First-principles data

tetragonal NaTaN2 (I-42d) by PBEsol on HSE06 bands+SOC → one-third of the trace of the electron mobility tensor at 300 K 78.40 cm²/(V s), electron mobility in the ab plane at 300 K 84.84 cm²/(V s), c-axis electron mobility at 300 K 65.53 cm²/(V s)
Cd2Mg2STe3 (P3m1) by r2SCAN meta-GGA → ΔEf -0.89 eV atom⁻¹
Fr2RhF5 (P4/mmm), -1% biaxial strain in the (001) plane by r2SCAN meta-GGA → minimum optical phonon frequency ω_min at the Γ point (imaginary modes negative) 43.72 cm^-1
monoclinic BaCO3 by DFT-LDA → V/N 14.6 Å3/atom [experiment: BaCO3 (Pnma): volume 15.22 Å³/atom (diffraction)]
tetragonal TaV2C3 (P4/nmm) by DFT (PBEsol) → crystallographic density Dx 9.185 g/cc, average nearest-neighbor distance 2.054 Å, a-axis length 3.016 Å, c lattice constant 12.67 Å, average of the 6 shortest interatomic distances from the V site 2.109 Å
half-Heusler HfPtPb (F-43m) by r2SCAN meta-GGA → effective mass of electrons 0.73 m₀
rhombohedral ordered CdS0.25Se0.25Te0.5 (R3m), -0.5% biaxial strain in the (0001) plane by PET-MAD-S 1.6 (machine-learned potential) (remark: without LO-TO splitting) → highest-frequency Γ mode without LO–TO splitting 265 cm^-1
tetragonal Hf3Zn (P4/mmm) by HSE06 hybrid DFT → elastic constant C13 94.19 GPa, elastic constant C33 139.3 GPa, elastic constant C44 102.5 GPa, Hill-averaged Poisson ratio 0.264, speed of sound (longitudinal, polycrystalline) 4.024 km/s, S-wave velocity of the polycrystalline material 2.277 km/s